Calculated properties

We ran HSE06 with spin-orbit coupling on bismuth tellurobromide [P3m1] and found that its band gap with spin-orbit coupling in HSE06 is 0.66 eV, its spin splitting at the valence edge in HSE06 is 191 meV, its Rashba coefficient of the valence edge in HSE06 is 2.29 eV Å, its share of the valence edge's spins on one axis in HSE06 is 50 %, its overall share of the valence edge's spins on one axis in HSE06 is 50 % and its spin splitting at the conduction edge in HSE06 is 141 meV. Experimentally, BiTeBr (P3m1) has a band gap of 0.47 eV (295 K, indirect, absorption edge).
We ran HSE06 with spin-orbit coupling on Cs3Cu3Sb2 [R-3m] and found that its band gap with spin-orbit coupling in HSE06 is 1.92 eV, its spin splitting at the valence edge in HSE06 is 0.000 meV, its Rashba coefficient of the valence edge in HSE06 is 0.00 eV Å, its spin splitting at the conduction edge in HSE06 is 0.000 meV, its Rashba coefficient of the conduction edge in HSE06 is 0.00 eV Å and its valley splitting of the valence edge in HSE06 is 0.000 meV.
When Rb2PtAs2 [Cmcm] is calculated with HSE06 with spin-orbit coupling, the band gap with spin-orbit coupling in HSE06 is 1.16 eV, the spin splitting at the valence edge in HSE06 is 0.000 meV, the Rashba coefficient of the valence edge in HSE06 is 0.00 eV Å, the spin splitting at the conduction edge in HSE06 is 0.000 meV, the Rashba coefficient of the conduction edge in HSE06 is 0.00 eV Å and the valley splitting of the valence edge in HSE06 is 0.000 meV.
We ran HSE06 with spin-orbit coupling on Sn2P2SeS5 [Pc] and found that its band gap with spin-orbit coupling in HSE06 is 2.60 eV, its spin splitting at the valence edge in HSE06 is 47 meV, its spin splitting at the conduction edge in HSE06 is 32 meV, its valley splitting of the valence edge in HSE06 is 0.000 meV and its excess of the least direct gap over the band gap with spin-orbit coupling in HSE06 is 0.11 eV.
When MgInGaTe4 [I-4] is calculated with HSE06 with spin-orbit coupling, the band gap with spin-orbit coupling in HSE06 is 2.04 eV, the split-off energy of the valence edge in HSE06 is 0.923 eV, the spin splitting at the valence edge in HSE06 is 1 meV, the Rashba coefficient of the valence edge in HSE06 is 0.11 eV Å, the spin splitting at the conduction edge in HSE06 is 0.000 meV and the Rashba coefficient of the conduction edge in HSE06 is 0.08 eV Å.
We ran HSE06 with spin-orbit coupling on CsLiMg2Bi2 [P4/nmm] and found that its band gap with spin-orbit coupling in HSE06 is 0.67 eV, its spin splitting at the valence edge in HSE06 is 0.000 meV, its Rashba coefficient of the valence edge in HSE06 is 0.00 eV Å, its spin splitting at the conduction edge in HSE06 is 0.000 meV, its Rashba coefficient of the conduction edge in HSE06 is 0.00 eV Å and its valley splitting of the valence edge in HSE06 is 0.000 meV.
When Bi3O3(OH)F2 [P1] is calculated with HSE06 with spin-orbit coupling, the band gap with spin-orbit coupling in HSE06 is 3.79 eV, the spin splitting at the valence edge in HSE06 is 73 meV, the spin splitting at the conduction edge in HSE06 is 326 meV, the Rashba coefficient of the conduction edge in HSE06 is 1.32 eV Å, the share of the conduction edge's spins on one axis in HSE06 is 85 % and the overall share of the conduction edge's spins on one axis in HSE06 is 85 %.
We ran HSE06 with spin-orbit coupling on AgInAl2Te5 [P1] and found that its band gap with spin-orbit coupling in HSE06 is 1.73 eV, its spin splitting at the valence edge in HSE06 is 32 meV, its Rashba coefficient of the valence edge in HSE06 is 0.39 eV Å, its share of the valence edge's spins on one axis in HSE06 is 99 %, its overall share of the valence edge's spins on one axis in HSE06 is 94 % and its spin splitting at the conduction edge in HSE06 is 2 meV.
We ran HSE06 with spin-orbit coupling on BaHfN2 [P4/nmm] and found that its band gap with spin-orbit coupling in HSE06 is 2.23 eV, its spin splitting at the valence edge in HSE06 is 0.000 meV, its Rashba coefficient of the valence edge in HSE06 is 0.00 eV Å, its spin splitting at the conduction edge in HSE06 is 0.000 meV, its Rashba coefficient of the conduction edge in HSE06 is 0.00 eV Å and its valley splitting of the valence edge in HSE06 is 0.000 meV. Experiment gives it a band gap of 2.17 eV (polycrystal, optical absorption edge).
When LiZn2AlS4 [I-42m] is calculated with HSE06 with spin-orbit coupling, the band gap with spin-orbit coupling in HSE06 is 4.10 eV, the split-off energy of the valence edge in HSE06 is 0.085 eV, the spin splitting at the valence edge in HSE06 is 0.000 meV, the Rashba coefficient of the valence edge in HSE06 is 0.03 eV Å, the spin splitting at the conduction edge in HSE06 is 0.000 meV and the Rashba coefficient of the conduction edge in HSE06 is 0.00 eV Å.
We ran HSE06 with spin-orbit coupling on BaCa2As2 [P-3m1] and found that its band gap with spin-orbit coupling in HSE06 is 2.00 eV, its split-off energy of the valence edge in HSE06 is 0.251 eV, its spin splitting at the valence edge in HSE06 is 0.000 meV, its Rashba coefficient of the valence edge in HSE06 is 0.00 eV Å, its spin splitting at the conduction edge in HSE06 is 0.000 meV and its Rashba coefficient of the conduction edge in HSE06 is 0.00 eV Å.
When Ag3AsO4 [P-43n] is calculated with HSE06 with spin-orbit coupling, the band gap with spin-orbit coupling in HSE06 is 1.30 eV, the spin splitting at the valence edge in HSE06 is 0.000 meV, the Rashba coefficient of the valence edge in HSE06 is 0.00 eV Å, the spin splitting at the conduction edge in HSE06 is 0.000 meV, the Rashba coefficient of the conduction edge in HSE06 is 0.00 eV Å and the valley splitting of the valence edge in HSE06 is 0.000 meV. Measurements on it find a band gap of 1.6 eV (powder).